Simulation summary

crystal  symmetry  case  experiment  theory  result
cation-first GaInAs₂/Ga₃InAs₄ interface with Ga₃InAs₄ under +0.8% strain  -  -  -  DFT-PBEsol  magnitude of the lattice strain in the barrier layer 1.03 %
dinickel silicide  P6̄2m, No. 189  NSP calculation  Ni2Si (Pnma): formation enthalpy -141 kJ/mol (thermochemical value of Oelsen and Samson-Himmelstjerna)  DFT-r2SCAN  formation energy -0.53 eV/atom
InSnF₃  P1̄, No. 2  against: Si  -  G0W0 from r²SCAN  calculated fundamental band gap from G₀W₀ 3.72 eV
LiNbO3-type zinc metastannate  R3c, No. 161  -  -  DFT-r2SCAN  V/N 11.2 A^3/atom